Calculated properties

## AlPt$_2$V in Fm$\bar{3}$m, cubic
OFR2 results
volume: 14.6 Å³ per atom

## NaPSr in R$\bar{3}$m, rhombohedral
r²SCAN results
volume: 29.9 Å³ per atom

## CaIn$_2$Mg in Fm$\bar{3}$m, cubic
DFT-LDA results
volume: 23.5 Å³ per atom

## LiRuZn$_2$ in Fm$\bar{3}$m, cubic
WC results
volume: 13.1 Å³ per atom

## ordered Ge$_{0.5}$Si$_{2.5}$N$_4$ in F$\bar{4}$3m, cubic, pressure: 6 GPa
r²SCAN results
volume: 8.3 Å³ per atom

## Ge$_6$PbSi in I$\bar{4}$, tetragonal, +1% (001) biaxial strain
PET-OMAD-S (machine-learned potential) results
volume: 24.5 Å³ per atom

## CdGa$_3$Li$_2$Sc$_6$ in Immm, orthorhombic
HSE results
volume: 19.6 Å³ per atom

## kesterite copper cadmium germanium sulfide
SOGGA results
volume: 19.2 Å³ per atom
expt.: Cu2CdGeS4 (Pmn21): volume 19.85 Å³/atom (diffraction)

## Ir$_2$Ta in Cmcm, orthorhombic
optPBE-vdW results
volume: 15.8 Å³ per atom

## rhombohedral yttrium oxychloride
rVV10 results
volume: 19.5 Å³ per atom
expt.: YOCl (P4/nmm): volume 16.75 Å³/atom (diffraction)

## AuRbS$_2$Zn in Cmme, orthorhombic
MACE-MPA-0 (machine-learned potential) results
volume: 27.2 Å³ per atom

## Ag4Zn2InGa in Cmmm
r²SCAN results
volume: 17.0 Å³ per atom

## MnNaSb in P4/nmm, tetragonal, -1% [100] uniaxial strain
r²SCAN results
volume: 26.2 Å³ per atom

## thortveitite (Sc2Si2O7) in C2/m, -0.5% uniaxial strain along [001]
optB86b-vdW results
volume: 11.6 Å³ per atom
expt.: unstrained Sc2Si2O7 (C2/m): volume 11.47 Å³/atom (diffraction)

## hcp Mn in P63/mmc
GGA-PBEsol results
volume: 10.3 Å³ per atom
expt.: Mn (I-43m): volume 12.21 Å³/atom (298 K, diffraction)

## ditantalum silicide in I4/mcm, tetragonal, +1.2% (110) biaxial strain
PET-OMAD-S (machine-learned potential) results
volume: 16.1 Å³ per atom

## PbAgBi in P63mc
GGA-PBEsol results
volume: 27.2 Å³ per atom

## ordered Si$_{0.5}$Ge$_{0.5}$ in Pmma, orthorhombic
GFN1-xTB (tight binding) results
volume: 23.1 Å³ per atom

## BaCdCu in P$\bar{6}$m2, hexagonal
HSE results
volume: 30.6 Å³ per atom

## SSe$_2$Y$_2$ in Immm, orthorhombic
DFT-LDA results
volume: 25.9 Å³ per atom

## CaPbMo2O8 in I-4
DFT-LDA results
volume: 13.2 Å³ per atom

## As$_3$B$_2$Ga in Imm2, orthorhombic
GGA-PBEsol results
volume: 16.3 Å³ per atom

## Pd4SiGe in Imma
HSE results
volume: 14.9 Å³ per atom

## BiCa in P6$_3$/mmc, hexagonal, +0.8% (0001) biaxial strain
HSE results
volume: 35.3 Å³ per atom